Calculated properties

1. LiCrS$_{2}$ (space group C2/m), at 6 gigapascals: DFT (PBEsol) cell length a 5.687 Å, lattice parameter b 3.381 Å, lattice parameter c 5.798 Å, mass density 3.666 g/cm³, average nearest-neighbor distance 2.375 Å, minimum distance from Li to its nearest neighbors 2.458 Å [measured: LiCrS2 (ordered NiAs type, P-3m1) at ambient pressure: density = 3.26 g/cm³ (X-ray density, X-ray diffraction)]
2. HfMnAu$_{6}$ (space group C2/m): DFT-LDA magnetic moment 0.5 μ_B/atom
3. CaH$_{2}$Te$_{2}$ (space group P$\bar{3}$m1): DFT-LDA (remark: doubtful) electron band mass 0.43 m_0
4. CoNiSi4 (space group Pmmn), +3% biaxial strain in the (100) plane, other dimensions held: r2SCAN meta-GGA average nearest-neighbor distance 2.335 Å, minimum distance from Co to its nearest neighbors 2.328 Å, maximum distance from Co to its first-shell neighbors 2.358 Å
5. AgInSeTe (space group R3m), -2.4% biaxial strain parallel to (0001): r2SCAN meta-GGA (remark: doubtful) mean Fermi velocity ⟨v$_{F}$⟩ 3.175 10⁵ m/s
6. MoCr$_{2}$AlC$_{2}$ (space group P6$_{3}$/mmc): PET-OMat-S (machine-learned potential) heat of formation -0.1 eV per atom
7. LaY$_{2}$Co$_{4}$Pb$_{2}$ (space group C2/m): DFT (PBEsol) V/N 20 Å³/atom
8. Nb$_{3}$Rh (space group Pm$\bar{3}$n): r2SCAN meta-GGA mean density of states in a window of roughly ±0.2 eV centred on E$_{F}$ 0.657 states/eV per atom, shear modulus (VRH average) 93.66 GPa, aggregate Young's modulus Y (VRH) 245.3 GPa, second-order elastic constant C$_{11}$ 400.6 GPa, second-order elastic constant C$_{12}$ 121.5 GPa, second-order elastic constant C$_{44}$ 71.35 GPa
9. V$_{4}$SeTe$_{7}$ (space group P3m1): vdW-DF2 magnetic moment 0.4 μ_B/atom
10. HfTi$_{5}$Ga$_{4}$ (space group P4/m), with the lattice vectors of HfTi$_{5}$Si$_{4}$: WC mean density of states in a window of roughly ±0.2 eV centred on E$_{F}$ 1.236 states/eV per atom
11. Bi$_{2}$Se$_{3}$ (space group C2/m), at 3 gigapascals: sX-LDA calculated minimum vertical band gap 0.457 eV [measured: Bi2Se3 (quintuple-layer structure, R-3m) at ambient pressure: band gap = 0.3 eV (ARPES)]
12. TiSn$_{2}$Pt$_{2}$Se$_{10}$ (space group P3m1), uniaxial strain ∥ [1$\bar{1}$00]: +1.2%: r²SCAN+rVV10 total energy per atom referenced to zero strain 1.096 meV/atom, longitudinal stress in uniaxial tension (+) or compression (−) 1.325 GPa
13. TaVMoGa$_{4}$ (space group I$\bar{4}$m2): HSE06 hybrid DFT (remark: doubtful: the average over energy may be far from the value at the Fermi level itself, and can even change the other way) mean density of states in a window of roughly ±0.2 eV centred on E$_{F}$ 0.460 states/eV per atom
14. Sr2IrPtGa4 (space group Amm2): DFT (PBEsol) mean density of states in a window of roughly ±0.2 eV centred on E$_{F}$ 0.449 states/eV per atom
15. AgLiWO4 (space group I-4), on the lattice of NaLiWO4: DFT (PBEsol) average nearest-neighbor distance 1.902 Å, mean distance between the silver site and the 4 closest atoms 2.339 Å
16. cubic BaTiO3 (space group Pm-3m): r2SCAN meta-GGA V/N 13 Å³/atom [measured: volume = 12.86 Å³/atom (diffraction)]